First-principles data

CoRh6Ga (C2/m)
functional: r²SCAN
plasma frequency: 2.73 eV
rms Fermi velocity: 2.32 ×10⁵ m/s
resistivity times mean free path: 16.9 ×10⁻¹⁶ Ω m²
lowest plasma frequency: 2.38 eV
highest plasma frequency: 2.96 eV
resistivity times mean free path along best axis: 15.3 ×10⁻¹⁶ Ω m²

Au₅RhMg₆ (Cmmm)
functional: r²SCAN
plasma frequency: 7.03 eV
rms Fermi velocity: 10.1 ×10⁵ m/s
resistivity times mean free path: 10.4 ×10⁻¹⁶ Ω m²
lowest plasma frequency: 6.64 eV
highest plasma frequency: 7.34 eV
resistivity times mean free path along best axis: 9.76 ×10⁻¹⁶ Ω m²

Zn₂PdZr₂ (P4/mbm)
functional: r²SCAN
plasma frequency: 3.35 eV
rms Fermi velocity: 3.30 ×10⁵ m/s
resistivity times mean free path: 15.2 ×10⁻¹⁶ Ω m²
lowest plasma frequency: 2.37 eV
highest plasma frequency: 4.72 eV
resistivity times mean free path along best axis: 7.64 ×10⁻¹⁶ Ω m²

Ti2Ge3Si (C2221)
functional: r²SCAN
plasma frequency: 4.86 eV
rms Fermi velocity: 6.36 ×10⁵ m/s
resistivity times mean free path: 14.4 ×10⁻¹⁶ Ω m²
lowest plasma frequency: 4.70 eV
highest plasma frequency: 5.15 eV
resistivity times mean free path along best axis: 12.1 ×10⁻¹⁶ Ω m²

ZnIn2Ga8 (P4/mmm)
functional: r²SCAN
plasma frequency: 7.65 eV
rms Fermi velocity: 11.3 ×10⁵ m/s
resistivity times mean free path: 10.0 ×10⁻¹⁶ Ω m²
lowest plasma frequency: 5.83 eV
highest plasma frequency: 8.42 eV
resistivity times mean free path along best axis: 8.45 ×10⁻¹⁶ Ω m²

Fe9Ir3B4 (Pm)
functional: r²SCAN
plasma frequency: 2.70 eV
rms Fermi velocity: 2.45 ×10⁵ m/s
resistivity times mean free path: 20.1 ×10⁻¹⁶ Ω m²
lowest plasma frequency: 2.55 eV
highest plasma frequency: 2.95 eV
resistivity times mean free path along best axis: 17.6 ×10⁻¹⁶ Ω m²

Zn₆Co₆Hf (Immm)
functional: r²SCAN
plasma frequency: 3.47 eV
rms Fermi velocity: 3.81 ×10⁵ m/s
resistivity times mean free path: 17.7 ×10⁻¹⁶ Ω m²
lowest plasma frequency: 3.21 eV
highest plasma frequency: 3.79 eV
resistivity times mean free path along best axis: 16.0 ×10⁻¹⁶ Ω m²

Y6AgS5 (C2/m)
functional: r²SCAN
plasma frequency: 2.67 eV
rms Fermi velocity: 3.93 ×10⁵ m/s
resistivity times mean free path: 29.1 ×10⁻¹⁶ Ω m²
lowest plasma frequency: 2.35 eV
highest plasma frequency: 2.90 eV
resistivity times mean free path along best axis: 25.2 ×10⁻¹⁶ Ω m²

Zn₃Cr₄Ti₂C₃ (C2/c)
functional: r²SCAN
plasma frequency: 1.21 eV
rms Fermi velocity: 1.70 ×10⁵ m/s
resistivity times mean free path: 66.8 ×10⁻¹⁶ Ω m²
lowest plasma frequency: 1.06 eV
highest plasma frequency: 1.35 eV
resistivity times mean free path along best axis: 59.0 ×10⁻¹⁶ Ω m²

AuBaP (P6₃/mmc)
functional: r2SCAN+rVV10
plasma frequency: 1.10 eV
rms Fermi velocity: 3.90 ×10⁵ m/s
resistivity times mean free path: 167 ×10⁻¹⁶ Ω m²
lowest plasma frequency: 0.69 eV
highest plasma frequency: 1.26 eV
resistivity times mean free path along best axis: 136 ×10⁻¹⁶ Ω m²

KYB12 (Fm-3m)
functional: r²SCAN
plasma frequency: 1.60 eV
rms Fermi velocity: 4.58 ×10⁵ m/s
resistivity times mean free path: 93.2 ×10⁻¹⁶ Ω m²

Al₂Mg₃Sc₂ (Cmmm)
functional: r²SCAN
plasma frequency: 3.29 eV
rms Fermi velocity: 4.33 ×10⁵ m/s
resistivity times mean free path: 21.3 ×10⁻¹⁶ Ω m²
lowest plasma frequency: 2.58 eV
highest plasma frequency: 3.86 eV
resistivity times mean free path along best axis: 15.5 ×10⁻¹⁶ Ω m²

La5Si2Bi2 (Cmce)
functional: r2SCAN+rVV10
plasma frequency: 1.57 eV
rms Fermi velocity: 2.05 ×10⁵ m/s
resistivity times mean free path: 44.9 ×10⁻¹⁶ Ω m²
lowest plasma frequency: 1.40 eV
highest plasma frequency: 1.78 eV
resistivity times mean free path along best axis: 34.9 ×10⁻¹⁶ Ω m²

Zr2Ni4InAl (P-3m1)
functional: r²SCAN
plasma frequency: 4.35 eV
rms Fermi velocity: 4.12 ×10⁵ m/s
resistivity times mean free path: 11.2 ×10⁻¹⁶ Ω m²
lowest plasma frequency: 3.87 eV
highest plasma frequency: 4.57 eV
resistivity times mean free path along best axis: 10.2 ×10⁻¹⁶ Ω m²

Pt₂Y₃ (P4/mbm)
functional: r²SCAN
plasma frequency: 2.22 eV
rms Fermi velocity: 2.95 ×10⁵ m/s
resistivity times mean free path: 30.9 ×10⁻¹⁶ Ω m²
lowest plasma frequency: 1.92 eV
highest plasma frequency: 2.72 eV
resistivity times mean free path along best axis: 19.9 ×10⁻¹⁶ Ω m²

Au₂PtCa₄ (R3̄m)
functional: r²SCAN
plasma frequency: 3.35 eV
rms Fermi velocity: 4.43 ×10⁵ m/s
resistivity times mean free path: 22.3 ×10⁻¹⁶ Ω m²
lowest plasma frequency: 3.34 eV
highest plasma frequency: 3.35 eV
resistivity times mean free path along best axis: 20.9 ×10⁻¹⁶ Ω m²

PdZrSc (P4mm)
functional: r²SCAN
plasma frequency: 3.85 eV
rms Fermi velocity: 3.96 ×10⁵ m/s
resistivity times mean free path: 14.1 ×10⁻¹⁶ Ω m²
lowest plasma frequency: 3.44 eV
highest plasma frequency: 4.04 eV
resistivity times mean free path along best axis: 13.6 ×10⁻¹⁶ Ω m²

Bi₃Sr₄Ba₂F₂ (I4/mmm)
functional: r2SCAN+rVV10
plasma frequency: 1.49 eV
rms Fermi velocity: 2.38 ×10⁵ m/s
resistivity times mean free path: 59.8 ×10⁻¹⁶ Ω m²
lowest plasma frequency: 0.47 eV
highest plasma frequency: 1.80 eV
resistivity times mean free path along best axis: 41.3 ×10⁻¹⁶ Ω m²

4Hc-TaSe₂
functional: r2SCAN+rVV10
plasma frequency: 2.08 eV
rms Fermi velocity: 2.83 ×10⁵ m/s
resistivity times mean free path: 35.2 ×10⁻¹⁶ Ω m²
lowest plasma frequency: 1.23 eV
highest plasma frequency: 2.39 eV
resistivity times mean free path along best axis: 25.6 ×10⁻¹⁶ Ω m²
measured: TaSe2 (P63/mmc): plasma energy 0.746 eV (along c, from the spectral weight below 2,000 cm⁻¹, by infrared reflectivity, on a single crystal)

Ag₆GeO₈Se (I4₁/amd)
functional: r²SCAN
plasma frequency: 0.35 eV
rms Fermi velocity: 1.54 ×10⁵ m/s
resistivity times mean free path: 709 ×10⁻¹⁶ Ω m²
lowest plasma frequency: 0.34 eV
highest plasma frequency: 0.35 eV
resistivity times mean free path along best axis: 676 ×10⁻¹⁶ Ω m²

Zn₂Au₄ScCa (R3̄m)
functional: r²SCAN
plasma frequency: 5.56 eV
rms Fermi velocity: 6.97 ×10⁵ m/s
resistivity times mean free path: 12.0 ×10⁻¹⁶ Ω m²
lowest plasma frequency: 3.81 eV
highest plasma frequency: 6.26 eV
resistivity times mean free path along best axis: 9.69 ×10⁻¹⁶ Ω m²

ordered Hf₀.₅Ti₀.₅As (R3m)
functional: r²SCAN
plasma frequency: 1.38 eV
rms Fermi velocity: 2.49 ×10⁵ m/s
resistivity times mean free path: 68.3 ×10⁻¹⁶ Ω m²
lowest plasma frequency: 0.96 eV
highest plasma frequency: 1.54 eV
resistivity times mean free path along best axis: 54.9 ×10⁻¹⁶ Ω m²

SnIn₂Lu (P4/mmm)
functional: r²SCAN
plasma frequency: 7.01 eV
rms Fermi velocity: 10.4 ×10⁵ m/s
resistivity times mean free path: 11.3 ×10⁻¹⁶ Ω m²
lowest plasma frequency: 6.85 eV
highest plasma frequency: 7.31 eV
resistivity times mean free path along best axis: 10.5 ×10⁻¹⁶ Ω m²

IrNi₂Fe (Pmmn)
functional: r²SCAN
plasma frequency: 4.24 eV
rms Fermi velocity: 4.69 ×10⁵ m/s
resistivity times mean free path: 14.2 ×10⁻¹⁶ Ω m²
lowest plasma frequency: 4.16 eV
highest plasma frequency: 4.30 eV
resistivity times mean free path along best axis: 12.7 ×10⁻¹⁶ Ω m²